Simulation summary

r²SCAN+rVV10 gives PbTeSe3 (P2_1/c, No. 14) a magnetization M of 0.0 Bohr magnetons per atom.
When Cu3(AsO4)2 (P21/c) is measured, the volume is 11.85 Å³/atom (diffraction). r2SCAN meta-GGA predicts that Cu3(AsO4)2 (P-1, No. 2) has a V/N of 12 A^3/atom.
r2SCAN meta-GGA predicts that the (001) surface of Li3Pd2Ga (I41/amd) has a r2SCAN-calculated carbon adsorption energy ΔE_C of 3.285 eV, an adsorption energy of CH3 calculated with the r²SCAN functional of 0.72 eV and a ΔE(C*) − ΔE(CH3*) computed with r2SCAN of 2.56 eV.
r2SCAN meta-GGA gives La2Ni4ZnSi3 (P4mm, No. 99) (remark: the magnetic order is undecided) a largest atom-resolved magnetic moment of 0.37 Bohr magnetons, a magnetisation μ0M of 0.06 T, a magnitude of the spin polarization at the Fermi level of 14 % and an energy gain of the FM state over the most stable alternative spin configuration of 0.2 meV per magnetic atom.
HSE06 hybrid DFT predicts that K3Nb(O2)4 (I-42m, No. 121) has a calculated band gap of 4.6 eV.
r2SCAN meta-GGA predicts that La8Sc7CrO24(11-1) surface (P-1, No. 2) has a specific surface energy of 1.4 J/m².
r2SCAN meta-GGA predicts that Tc3Fe9Co (P1, No. 1) has a largest atom-resolved magnetic moment of 2.86 Bohr magnetons, a magnetisation μ0M of 0.00 T, a magnitude of the spin polarization at the Fermi level of 0.00 % and an energy gain of the FM state over the most stable alternative spin configuration of -7 meV per magnetic atom.
GGA-PBEsol predicts that Hf2S (P6_3/mmc, No. 194) has a magnetization M of 0.0 Bohr magnetons per atom.
HSE06 hybrid DFT predicts that Sr2AlNbO6 (Fm-3m) has a formation energy from the elements of -3.1 eV per atom.
r2SCAN meta-GGA predicts that LaLu15O16Se8(40-1) surface (Cm, No. 8) has a specific surface energy of 0.7 J/m².
r²SCAN+rVV10 predicts that Y2Ni4GaGe3 (P4mm) has a density of 7.36 g/cm^3, a decomposition energy (negative if stable) of 32 meV/atom, a cohesive energy (E_coh) of 5.05 eV per atom and an electronic density of states at the Fermi level N(EF) of 0.64 per eV per atom.
r2SCAN meta-GGA gives Hf4CN4 (I4/m) (no spin) a V/N of 14 A^3/atom.
r2SCAN meta-GGA predicts that Ni7Cu2 (P-31m, No. 162) has a magnetization M of 0.5 Bohr magnetons per atom.
r2SCAN meta-GGA predicts that Zr4Ni4Ge7 (I4/mmm, No. 139) (without spin polarization) has a formation energy from the elements of -0.6 eV per atom.
the study of doping limits (r²SCAN+rVV10, against HSE06's band edges) predicts that Ag2CdSiS4 (Pmn2_1, No. 31) has an n-type Fermi-level limit below EC of 0.99 eV, a p-type doping limit relative to the valence band maximum of 0.17 eV and a doping limit (lesser of n-type and p-type) of 0.17 eV.
r²SCAN+rVV10 gives Nd7DySe8 (Fm-3m) a density of 7.23 g/cm^3, a decomposition energy (negative if stable) of 4 meV/atom and an electronic density of states at the Fermi level N(EF) of 0.45 per eV per atom.